Calculated properties

compound; space group; system; experiment; theory; remark; maximum zone-center phonon frequency (no LO-TO splitting) [cm^-1]
Ti2Ni4CdGa; P4/mmm; -; -; PBEsol; without LO-TO splitting; 281
Pb2MgSbBi; Cmc21; -; -; MACE-MPA-0 (machine-learned potential); without LO-TO splitting; 189
LaCoIr; Imma; at p = 20 GPa; -; r2SCAN; without LO-TO splitting; 278
Nb3Au5; P4/mmm; -; -; SevenNet-0 (machine-learned potential); without LO-TO splitting; 173
Cs2BaSn2Te4; C2/m; -; -; MACE-MPA-0+D3(BJ) (machine-learned potential); without LO-TO splitting; 158
V2AlN; P63/mmc; -; -; PET-OMat-S (machine-learned potential); without LO-TO splitting; 586
Zr4C; Pm-3m; -; -; PBEsol; without LO-TO splitting; 497
NaNi2Ga; P63/mmc; -; -; HSE06; without LO-TO splitting; 275
MgWSe4; P2/c; -; -; PET-OMAD-S (machine-learned potential); without LO-TO splitting; 264
YScAl6; P4/mmm; -; -; PET-MAD-S 1.6 (machine-learned potential); without LO-TO splitting; 319
GePb8C3; P3m1; -; -; PET-OMAD-S (machine-learned potential); without LO-TO splitting; 666
Y3O4Br; P4/mmm; -; -; PBEsol; without LO-TO splitting; 556
AuHgGa2; Cmcm; -; -; PET-OMat-S (machine-learned potential); without LO-TO splitting; 135
Cd4Cu3; I4/mmm; -; -; PBEsol; without LO-TO splitting; 202
In4PAs2Sb; P-4m2; -; -; MACE-MPA-0 (machine-learned potential); without LO-TO splitting; 286
YHf3N4; P63/mmc; -; -; PBEsol; without LO-TO splitting; 548
PuGa2; P6/mmm; -; -; MACE-MPA-0 (machine-learned potential); without LO-TO splitting; 185
V5Mo2; I4/mmm; -; -; PET-OMat-S (machine-learned potential); without LO-TO splitting; 273
LiRhSe2; R-3m; -; -; MACE-MPA-0 (machine-learned potential); without LO-TO splitting; 215
LiZnIn2; R-3m; -; -; HSE06; without LO-TO splitting; 319
PtBiS; P213; -; -; PBEsol; without LO-TO splitting; 263
Ni3Pd2Al; C2/m; -; -; PET-OMat-S (machine-learned potential); without LO-TO splitting; 285
NaAlTiSe4; I-4; -; -; SevenNet-l3i5+D3(BJ) (machine-learned potential); without LO-TO splitting; 363
phenanthrene (C14H10); -; at p = 3 GPa; C14H10 (P21) at ambient pressure: highest zone-centre phonon 3088 cm⁻¹ (295 K, Raman scattering); rVV10; "doubtful: the cell isn't fully relaxed; without LO-TO splitting"; 3167